When MnSbSe2Cl (C2/m) is calculated with HSE06, the calculated bandgap energy is 1.8 eV.

When Zr8N5 (R-3m) is calculated with r2SCAN, the E_f is -1.5 eV per atom.

When YB2C2 (P4/mbm) is calculated with r2SCAN, the width of the transparency window above the lowest plasmon is 0.00 eV, the width of the hyperbolic energy window is 0.15 eV, the chroma in the L*a*b* color space is 19, the L* value is 58, the a* (redness/greenness) is 17 and the CIE 1976 colour parameter b* is 9.

When molybdenum ditelluride (MoTe2) (P63/mmc) is calculated with r2SCAN, the calculated EP at the smallest direct gap is 0.67 eV.

When GaNiHf (P-62m) is calculated with r2SCAN, the B0 is 163 GPa.

We ran r2SCAN with the gap of HSE06, with independent particles on In3GaO6 (Ia-3) and found that its extinction coefficient κ of the film at a wavelength of 365 nm is 0.02 and its optical constant n of the film at a wavelength of 365 nm is 2.22.

When Mg2SiO4 (Fd-3m) is calculated with r2SCAN, the volume per atom is 9 Å³ per atom. In experiments on Mg2SiO4 (Fd-3m), the volume is 9.36 Å³/atom (diffraction).

We ran r2SCAN on a (111) slab of L21 SnTiCo2 and found that its E_vac − EF is 3.4 eV.